Calculated properties

B1 PbSe / LDA / shear modulus (Hill average) 31.81 GPa / Young's modulus (Hill average) 81.02 GPa / elastic constant C11 151.5 GPa / elastic constant C12 13.75 GPa / elastic constant C44 17.84 GPa / Poisson's ratio (Hill average) 0.274 [expt.: shear modulus 25.4 GPa, Young's modulus 66.9 GPa (clausthalite), C11 123.7 GPa (300 K), C12 19.3 GPa (300 K), C44 15.91 GPa (298 K), Poisson's ratio 0.27 (polycrystal)]
PtSi, (010) film, about 7 Å thick, with Ti for the outermost Pt / PBE / net moment 0.05 μB per atom
trigonal Ga<sub>5</sub>AlSb<sub>6</sub> [#156], neutral Ga vacancy (VGa) (site 1 of 5), 36 atoms per supercell / LDA (remark: doubtful) / net spin moment of the cell 1 μB
hexagonal NaPt<sub>2</sub>Se<sub>3</sub> [#186], neutral Pt vacancy (VPt) (4-fold site), 24 atoms per supercell, pure elements as reference / PBEsol / defect formation energy 1.73 eV
orthorhombic Pt<sub>2</sub>GeSi [#31], Ga at the Ge position (GaGe), Ga doping level: 12.5% / LDA / density of states within about 0.4 eV of the Fermi level 0.256 states/eV per atom
monoclinic CaMgO<sub>4</sub> [#14], neutral Ca vacancy (VCa), 24 atoms per supercell, pure elements as reference / PET-OMat-S (machine-learned potential) / defect formation energy 7.76 eV
trigonal In<sub>5</sub>BN<sub>6</sub> [#157], Sn at the In position (SnIn) (site 2 of 2), sublattice concentration 1/15 / BLYP+D3 (remark: doubtful: it includes the strain energy of another functional's geometry) / substitution energy 0.84 eV
monoclinic HfZr<sub>2</sub>TiO<sub>8</sub> [#6], neutral Li in an interstitial position (Li<sub>i</sub>), 24 atoms per supercell, pure elements as reference / PBE / defect formation energy 0.43 eV